First-principles data

cubic LaNiO3 (Pm-3m)
functional: MN15-L
theoretical band gap: 0.0 eV
expt.: LaNiO3 (R-3c): band gap 0 eV (a metal, no gap)

tetragonal YCo2Si2 (I4/mmm), under 10 GPa
functional: PBEsol+DMFT
max. long-lived d moment (PM state): 0.115 μB
max. instantaneous d moment: 1.356 μB
quasiparticle mass enhancement: 1.214

tetragonal Ti3Ru5 (P4/mmm)
functional: PBEsol
theoretical band gap: 0.0 eV

rhombohedral manganese orthotellurate (Mn3TeO6) (R-3)
functional: PBEsol
net magnetization: 1.5 μB/atom

Ni3In2 (P-3m1)
functional: TM
mean atomic volume: 15 A^3/atom

orthorhombic Ca8Pd6CuAg (Fmm2), -3% biaxial strain parallel to (100)
functional: r2SCAN
longest center-to-vertex distance in the Cu coordination polyhedron: 2.513 Å
out-of-plane strain ε_⊥ for the (100) orientation: 3.563 %

monoclinic FePd8Cu2 (C2/m)
functional: HSE06
average DOS within approximately ±0.4 eV of the Fermi level: 0.388 states/eV per atom
spin polarisation of the electronic states near the Fermi level: -47.46 %
largest local magnetic moment (spin contribution): 3.867 μB

orthorhombic Lu2S2Te (Immm)
functional: r2SCAN
hole eff. mass (directional harmonic avg.): 0.332 m₀

orthorhombic PtAgCuAl (Pmmm)
functional: OFR2
average DOS within approximately ±0.2 eV of the Fermi level: 0.374 states/eV per atom
Fermi velocity averaged over the Fermi surface: 6.992 10⁵ m/s

MnAu9Co2 (P4/mmm)
functional: PET-OMat-S (machine-learned potential)
lowest zone-center optical phonon frequency (negative if imaginary): 38.71 1/cm

Cd2TaN3 (C2/m)
functional: M05
theoretical band gap: 2.8 eV

Sc5MnPd4 (P4/mmm), spins ferromagnetic
functional: LDA
mean atomic volume: 16 A^3/atom

half-Heusler ZrPdPb (F-43m)
functional: MACE-MPA-0 (machine-learned potential)
B_0: 102 GPa

monoclinic Mg3HgSSe3 (Pm)
functional: HSE06
theoretical minimum vertical band gap: 2.259 eV
median ħω of optical transitions: 6.933 eV

tetragonal Sc2HfTiRu2Co2 (P4mm), [001], [110] shear strain component = +1.12%
functional: r2SCAN
net magnetization: 0.1 μB/atom

tetragonal Pt2AuAl (P4/mmm)
functional: MACE-MPA-0 (machine-learned potential)
lowest zone-center optical phonon frequency (negative if imaginary): 52.60 1/cm